With PBEsol, we obtain for Hf₈Ni₄As₃P (space group Cm, No. 8) (biaxially strained by +1.5% in the (001) plane) a volume of 16.7 Å^3/atom. With WC, we obtain for Au₂HgSiSe₄ (space group Pmn2₁, No. 31) (remark: doubtful: it includes the strain energy of another functional's geometry) a formation energy from the elements of -0.11 eV/atom. With LAK, we obtain for silver (space group Fm-3m, No. 225) (biaxially strained by +1.5% in the (111) plane) (remark: doubtful: the k-mesh, or the interpolation on it, may be too coarse) a volume of 19.7 Å^3/atom. When unstrained Ag (Fm-3m) is measured, the volume is 17.06 Å³/atom (diffraction). With rVV10, we obtain for Hf₂ZrSiC₄ (space group P3m1, No. 156) (P3m1 configuration, 10% heteroatomic pairs) (remark: doubtful: it includes the strain energy of another functional's geometry) an energy measured from that of the P3m1 ordering with an unlike-pair fraction of 20% of 0.057 meV/atom. Calculations on Pb5SnZnSe7 (space group R3m) (at 6 GPa) with vdW-DF-C09 yield a computed E_g of 0.00 eV. With PBEsol, we obtain for Ba₄Ga (space group I4/m, No. 87) a volume of 46.4 Å^3/atom. Calculations on Cd₅Hg₃S₇Te (space group Cm, No. 8) with r2SCAN yield a directionally averaged hole effective mass (harmonic mean) of 0.261 m0. Calculations on AgCu2In4 (space group R-3m) with HISS yield a computed E_g of 0.00 eV. Calculations on ScTiCo₂ (space group P4/mmm, No. 123) with r2SCAN yield a mean density of states in a window of roughly ±0.2 eV centred on E_F of 0.377 states/eV per atom, a mean magnitude of the group velocity on the Fermi surface of 5.028 10⁵ m/s, a spin polarisation in the vicinity of the Fermi level of 62.27 % and a largest single-site spin moment (m_max) of 1.234 Bohr magnetons. Calculations on SrCoPdO₆ (space group P-31c, No. 163) with PBEsol yield a formation energy from the elements of -1.16 eV/atom. Calculations on Ta4VMn5 (space group P4/mmm) (+2% biaxial strain in the (001) plane, other dimensions held) with TM yield a mean density of states in a window of roughly ±0.2 eV centred on E_F of 0.298 states/eV per atom. Calculations on rock-salt SrO (space group Fm-3m) with r2SCAN yield a formation energy from the elements of -3.01 eV/atom. As measured, it has a formation enthalpy of -592 kJ/mol (NaCl type, 298 K). With HSE12s, we obtain for ScIn3C3 (space group P63/mmc) (on the lattice of ScGa3C3) an electron effective mass m* of 0.62 m0. With PBEsol, we obtain for Cd₂Hg₃Te₅ (space group I-4m2, No. 119) a volume of 34.5 Å^3/atom. With r2SCAN+rVV10, we obtain for Hf₄Ir₃Au (space group Pm, No. 6) (remark: doubtful: it includes the strain energy of another functional's geometry) a formation energy from the elements of -0.90 eV/atom. Calculations on ScIrPdB₂ (space group I-4m2, No. 119) with HSE06 yield a computed E_g of 0.00 eV. With HISS, we obtain for Sr₂CoO₃Cl (space group P4/nmm, No. 129) (collinear AFM, moments changing sign from one (100) plane to the next) (remark: doubtful) a total energy with respect to the ferromagnetically initialised solution of -120.3 meV per Co atom. With HSE06, we obtain for In₂Ga₃Al₂As₇ (space group R3m, No. 160) (fixed In₂Ga₃Al₂P₇ cell) a ⟨d_NN⟩ of 2.391 Å and a mean As-site bond distance (CN = 4) of 2.422 Å. With PBEsol, we obtain for Mg₃CdO₄ (space group Pmmm, No. 47) a volume of 10.4 Å^3/atom. With rev-vdW-DF2, we obtain for 1T-chromium disulfide a net spin moment of 0.69 μB per atom. With r2SCAN, we obtain for AsSeF (space group P6₃mc, No. 186) a computed E_g (direct) of 1.685 eV. Calculations on hcp magnesium (space group P6₃/mmc, No. 194) (biaxially strained by +1% in the (0001) plane) with PET-OMat-S (machine-learned potential) yield a volume of 23.0 Å^3/atom. In the lab, unstrained Mg (P63/mmc) shows a volume of 23.24 Å³/atom (diffraction). With HSE06+D3, we obtain for C18H10Cl2O2S2 (space group P-1) (at 2 GPa) a volume of 10.2 Å^3/atom. As measured, C18H10Cl2O2S2 (P-1) at ambient pressure has a volume of 11.20 Å³/atom (130 K, diffraction). With PBEsol, we obtain for InPS2Se2 (space group P1) (remark: doubtful) a directionally averaged hole effective mass (harmonic mean) of 0.726 m0.